crystal & symmetry & case & functional & remark & result & measured \\
\hline
Pd4Au & Immm, No. 71 & - & DFT (r2SCAN) & - & lattice parameter along the a axis 2.807 Å; b-axis lattice constant 3.919 Å; c 14.03 Å; ρ_calc 13.40 g/cm³; mean distance to the closest neighbouring atom 2.760 Å; minimum distance from Pd to its nearest neighbors 2.748 Å & - \\
InAl2NAs2 & Imm2, No. 44 & - & hybrid DFT (HSE06) & - & lowest Γ-point phonon frequency excluding acoustic modes (imaginary reported as negative) 103.9 1/cm & - \\
ordered HgSn0.5Si0.5P2 & I-4, No. 82 & - & DFT (PBEsol) & - & average electron effective mass 0.04 m₀ & - \\
SrCaPt3Zn & R3m & - & HSE12s & - & cell volume per atom 19.3 Å³/atom & - \\
ordered In0.6Al0.4Sb0.4As0.6 & R3m, No. 160 & +2% strain applied along the [1-100] axis & N12 & - & calculated energy band gap 0.00 eV & - \\
ordered BaAl2Si1.5Sn0.5 & P-4m2, No. 115 & - & PET-MAD-S 1.6 (machine-learned potential) & - & G_H 25.18 GPa; isotropic Young's modulus in the Voigt–Reuss–Hill (VRH) scheme 66.11 GPa; elastic stiffness coefficient c11 80.89 GPa; elastic stiffness coefficient c12 48.81 GPa; elastic stiffness coefficient c13 42.55 GPa; elastic stiffness coefficient c33 100.7 GPa & - \\
CuAsS & P-3m1 & - & WC & - & DOS near E_F (about ±0.2 eV) 0.283 states/eV per atom & - \\
Mg5Pd & P4/mmm, No. 123 & - & MACE-MPA-0 (machine-learned potential) & without LO-TO splitting & highest-frequency Γ mode without LO–TO splitting 250 1/cm & - \\
CuGaS2 & P-4m2 & on the lattice of CuGaSe2 & hybrid DFT (HSE06) & - & lowest Γ-point phonon frequency excluding acoustic modes (imaginary reported as negative) 66.61 1/cm & - \\
ordered Ga0.8Al0.2N & I-4m2, No. 119 & under an applied pressure of 4 GPa & PET-OMat-S+D3(BJ) (machine-learned potential) & - & mean κ_lat (T = 300 K) 126.2 W/m·K; κ_L (⊥ c, 300 K) 144.6 W/m·K; κ_l,avg (300 K, no isotope scattering) 143.0 W/m·K & - \\
ordered ZnS0.4Se0.2Te0.4 & R3m, No. 160 & +0.5% strain applied along the [1-100] axis & GW (G₀W₀@PBEsol) & - & calculated energy band gap 1.18 eV & - \\
GaAuBi2 & R3m & - & DFT (PBEsol) & - & E_form 0.18 eV atom⁻¹ & - \\
Mg2RuPtCu4 & I4/mmm, No. 139 & - & SevenNet-l3i5 (machine-learned potential) & - & E_form -0.09 eV atom⁻¹ & - \\
ordered K0.5Na0.5CuTe0.75Se0.25 & Cm, No. 8 & - & DFT (r2SCAN) & - & E_form -0.67 eV atom⁻¹ & - \\
Hf3TaN & Pm-3m, No. 221 & - & vdW-DF & - & lowest Γ-point phonon frequency excluding acoustic modes (imaginary reported as negative) 106.8 1/cm & - \\
ordered MgAl0.5In1.5Se4 & R-3m, No. 166 & - & DFT (PBEsol) & - & K_0 59 GPa & - \\
SrGaTlS4 & P4/nbm & - & DFT (r2SCAN) & - & E_form -1.05 eV atom⁻¹ & - \\
ordered AlSb0.75As0.25 & R-3m, No. 166 & under an applied pressure of 1.5 GPa & r2SCAN+SOC & - & DOS near E_F (about ±0.2 eV) 0.394 states/eV per atom & - \\
BiPO4 & Cmcm & at 8 GPa & DFT (PBEsol) & - & calculated energy band gap 3.86 eV & BiPO4 (P21/c) at ambient pressure: band gap 4.49 eV (powder, diffuse reflectance) \\
Cu4Ge2SeSTe4 & Cm & - & DFT (r2SCAN) & - & cell volume per atom 24.4 Å³/atom & - \\
Y3Mg2Al & P4/mmm & - & DFT (r2SCAN) & - & 300 K lattice-scattering resistivity in the basal plane 55.68 micro-ohm cm; 300 K lattice-scattering resistivity along c 60.58 micro-ohm cm; electron-phonon coupling strength λ 0.413; conduction-electron mean free path at 300 K 3.875 nm & - \\
SnCdS2 & C2 & - & DFT (PBEsol) & without LO-TO splitting & highest-frequency Γ mode without LO–TO splitting 261 1/cm & - \\
MoZn4 & Im-3m & - & MACE-MPA-0 (machine-learned potential) & - & K_0 65 GPa & - \\
BaSrNiGa & R3m, No. 160 & under an applied pressure of 2 GPa & DFT (r2SCAN) & - & cell volume per atom 31.4 Å³/atom & - \\